DFT results

At the r2SCAN level, AlZn2PN4 (space group I-4) (temperature: 300) shows a lattice thermal conductivity along c at 300 K by the Boltzmann equation in r2SCAN of 45.99 W/(m K). At the derived from AMSET without the carriers' screening of phonons (r²SCAN's bands fitted to HSE06's, with spin-orbit coupling), and from the phonons' Boltzmann equation (r²SCAN+rVV10) level, Lu3Cu3Sb4 (space group I-43d) (temperature: 300) shows a peak figure of merit with holes at 600 K for the lattice scaled from 300 K of 1.44. According to r²SCAN+rVV10, the (001) surface of Al15In4BAs20 (space group P1) has a surface energy of 0.80 J/m². At the r²SCAN+rVV10 level, ThNd3 (space group R-3m) shows a volume of 33.9 Å³ per atom. According to r2SCAN, Ti9Co2MgI6 (space group Pmm2) (wavelength: 555, thickness: 200) has a least plasma energy over polarisations of 0.00 eV, a ratio of the second-greatest to the greatest of the three principal plasma energies of 1, a reflectance at 555 nm of 33 %, a plasmonic quality −ε1/ε2 at 555 nm of 0.00, a lightness L* of 65 and a redness a* of 4. At the r²SCAN+rVV10 level, the (213) surface of PdBa4Sb2 (space group I-42d) shows a surface energy of 0.61 J/m². According to r2SCAN, Sr4Re6O19 (space group I23) has a mean linear thermal expansion at 300 K in the full quasi-harmonic approximation by r2SCAN of 4.9 10⁻⁶/K, a share of the positive part of the expansion at 300 K that modes with a negative Grüneisen parameter cancel, by r2SCAN of 3 % and an estimated high-temperature thermal pressure coefficient by r2SCAN of 2.36 MPa/K. At the r2SCAN level, As2SeS2 (space group C2/c) shows an electronic permittivity by r2SCAN of 6.53. At the r2SCAN level, the (111) surface of GaZnAuLi3As3 (space group C2221) shows a surface energy of 0.50 J/m². According to r²SCAN+U, potassium ferrate(V) (space group P212121) has a shear modulus of 14 GPa and a Young's modulus of 36 GPa. According to r2SCAN, Ni10Si2AsO16 (space group R-3m) has a density of 5.85 g/cm³, a cohesive energy of 5.12 eV/atom and a states at Fermi level of 0.374 per eV per atom. According to r2SCAN, SnAlSr (space group P63/mmc) has a volume of 28.8 Å³ per atom. According to r2SCAN, NaCaN (space group Pnma) has a density of 2.58 g/cm³, an energy above competing phases of 91 meV/atom and a cohesive energy of 3.13 eV/atom. At the HSE06 level, Al4GeO8 (space group P21) shows a calculated least direct gap of 5.05 eV and a calculated band gap with spin-orbit coupling of 5.05 eV. According to r2SCAN, Ba2PbTiO6 (space group Amm2) has a density-of-states mass of the electrons of 0.49 mₑ, a density-of-states mass of the holes of 2.22 mₑ, an electrons' least distance to the next band, among the states near their edge of 2.50 eV, an electron mass in the lightest direction of 0.48 mₑ, an electron mass in the heaviest direction of 0.52 mₑ and a distance from the electrons' edge to the other spin's of 0.00 eV. According to r2SCAN, CuSc4N4 (space group I4/mmm) has a formation energy of -1.82 eV per atom. According to Meep, on PBEsol with the gap of HSE06, TlSbO2 (space group Pbcm) (gap: HSE06, wavelength: 248, period: 100, width: 30, height: 150) has a wire-grid extinction ratio at 248 nm of 39.7 dB and a wire-grid transmittance at 248 nm of 42 %. According to r2SCAN, Ga2Be5N2S5 (space group R3m) has a shear modulus of 80 GPa and a Young's modulus of 197 GPa. In the lab, LiCl (rock salt, Fm-3m) shows a band gap of 9.4 eV (mostly low-temperature values). According to r2SCAN, lithium chloride (space group P63mc) has a calculated least direct gap of 6.69 eV. According to r²SCAN, with independent particles, SrThOs2Ir2B4 (space group F222) has a film's extinction coefficient k at 193 nm of 1.82, a film's refractive index n at 193 nm of 2.07 and a thickness for an optical density of 3 at 193 nm of 58 nm. According to r2SCAN, AuNa2P (space group Cmcm) (temperature: 300) has a lattice thermal conductivity in its best direction at 300 K by the Boltzmann equation in r2SCAN of 1.44 W/(m K), a mean lattice thermal conductivity with one isotope of each element at 300 K by the Boltzmann equation in r2SCAN of 1.34 W/(m K), a share of the heat-carrying phonons' scattering that is by four-phonon collisions at 300 K by the Boltzmann equation in r2SCAN of 19.6 %, a free path beyond which half of the heat is carried at 300 K by the Boltzmann equation in r2SCAN of 5.1 nm, a lattice thermal conductivity along a at 300 K by the Boltzmann equation in r2SCAN of 1.38 W/(m K) and a lattice thermal conductivity along b at 300 K by the Boltzmann equation in r2SCAN of 1.19 W/(m K). According to HSE06, Pb2AgLi3Te4 (space group P3m1) has a calculated least direct gap of 1.72 eV. According to HSE06, with r²SCAN's spin-orbit correction, ordered K1.5Na1.5ScIn2O6 (space group C2/m) has a calculated band gap in the photodiode of 4.19 eV. According to r2SCAN, InPtTiLi (space group F-43m) has a bulk modulus of 115 GPa. According to r2SCAN, BaN4 (space group Pnma) (remark: the magnetic order is undecided) has a largest atomic moment of 0.10 μB, a magnetisation of 0.00 T, a size of the spin polarisation at Fermi level of 37 % and a lead of parallel spins over the best other order of 4 meV per magnetic atom. At the r2SCAN level, NbZrCN (space group P63mc) shows a magnetic moment of 0.00 μB per atom. According to r2SCAN, the (0001) surface of CrHg3O6 (space group P3121) (spin polarization neglected) has a surface energy of 0.19 J/m². According to r²SCAN+U, Mo2GaO6 (space group Pc) has a largest atomic moment of 1.07 μB and a magnetisation of 0.00 T. Measurements on YCI (C2/m) find a bulk modulus of 37 GPa (layered monoclinic C2/m, 300 K, neutron powder diffraction under pressure). According to r²SCAN+D4, YCI (space group C2/m) has a bulk modulus of 27 GPa. According to HSE06, PbCs2Si (space group Ibca) has a volume of 44.0 Å³ per atom. According to Meep, on r²SCAN with the gap of HSE06, carbon disulfide (space group I-42d) has an efficiency of a flat lens's zone at 532 nm of 74 %. According to Boltzmann equation in r²SCAN+U, Cu3O2 (space group Cmmm) (temperature: 300) (remark: without scattering by spins) has a mean lattice thermal conductivity in r2SCAN+U at 300 K of 9.80 W/(m K), a lattice thermal conductivity in its worst direction at 300 K by the Boltzmann equation in r2SCAN+U of 6.92 W/(m K) and a ratio of the best direction's lattice thermal conductivity to the worst's at 300 K by the Boltzmann equation in r2SCAN+U of 2.18.